First-principles data

[HSE12s] HgRuMo (I4mm): elastic constant C13 = 123.2 GPa, elastic constant C33 = 208.6 GPa, elastic constant C44 = 75.32 GPa, Poisson's ratio (Hill average) = 0.286, longitudinal speed of sound in a polycrystal = 4.520 km/s, transverse speed of sound in a polycrystal = 2.475 km/s
[DFT-LDA] Sc2SeS (R3m): volume = 17.9 Å³ per atom
[HSE] MnGe (P213): magnetic moment = 1.89 μB per atom; vs observed: saturation moment per atom 1 μB (cubic B20 (FeSi type), ceramic, high-field magnetisation)
[r²SCAN+D3(BJ)-ATM] Al2ZnPtBa (I4mm): volume = 21.5 Å³ per atom
[MACE-MPA-0 (machine-learned potential)] Zn2Sb2O7 (C2/m): formation energy = -1.46 eV per atom
[DFT-LDA] Na2CdSnO4 (I-4): calculated smallest direct gap = 1.544 eV
[r²SCAN] Ag2PtCuAl2 (C2): calculated band gap = 0.00 eV
[HSE] Heusler FeCo2Si (remark: without LO-TO splitting): highest zone-center phonon = 323 cm⁻¹